DFT results

According to WC, PdSb2 [Pnnm] (+1.2% uniaxial strain along [010]) has a volume per atom of 24.0 Å3/atom. When unstrained PdSb2 (Pa-3) is measured, the volume is 22.45 Å³/atom (diffraction).
At the LDA level, CoNi4Pd [#10] shows an electronic DOS in a window of about ±0.4 eV centered on the Fermi energy of 1.517 states/eV per atom, a spin polarization ratio near the Fermi energy of -64.06 % and a largest on-site spin moment of 1.757 Bohr magnetons.
At the MACE-MPA-0 (machine-learned potential) level, CuGaMg [#107] (remark: doubtful: it relaxed to a cell whose proportions differ from the given one's by over 8%) shows an E_form of -0.11 eV atom⁻¹.
At the N12 level, L10 AuCu [P4/mmm] shows a frequency of the lowest Γ-point optical mode (negative values denote imaginary frequencies) of 159.4 cm^-1.
At the HSE06 level, BaLa2Se5Zn [#140] shows a volume per atom of 27.4 Å3/atom.
According to r²SCAN, TaNbTiSi6 [P2] has an E_form of -0.52 eV atom⁻¹.
According to HSE06, La6MoO12 [R-3] (+0.75% biaxial strain in the (10-10) plane) has a calculated minimum direct band gap of 3.760 eV.
At the GGA-PBEsol level, WTa2Pt [P4/mmm] shows a volume per atom of 16.4 Å3/atom.
At the LDA level, Al4As2PSb [#115] (remark: without LO-TO splitting) shows a highest Γ-point phonon frequency of 415 cm^-1.
According to GFN1-xTB (tight binding), GaRh7 [#225] (remark: without LO-TO splitting) has a highest Γ-point phonon frequency of 256 cm^-1.
According to r²SCAN, LuTlSSe [P-6m2] has a direction-averaged hole mass mh (harmonic mean) of 0.318 mₑ.
According to HSE12s, manganese(IV) oxide [#58] has a magnetic moment of 0.00 μ_B/atom.
At the GGA-PBEsol level, rutile germanium(IV) oxide [#136] (under biaxial strain of +2% in the (110) plane) shows a ΔE vs. the undeformed cell of 14.16 meV atom⁻¹ and an average in-plane stress (σxx + σyy)/2 (tensile > 0) of 11.64 GPa.
At the r²SCAN level, KNaMg2As2 [P4mm] shows an E_form of -0.81 eV atom⁻¹.
At the r²SCAN level, K6Hg3O [C2/m] (at 2 GPa) shows a distance from mercury to the furthest atom in its first coordination sphere of 2.793 Å and a relative volume change of -15.88 %.
At the r²SCAN level, CoNiSi2Zr [#119] (+1% uniaxial strain parallel to [001]) shows a frequency of the lowest Γ-point optical mode (negative values denote imaginary frequencies) of 163.4 cm^-1.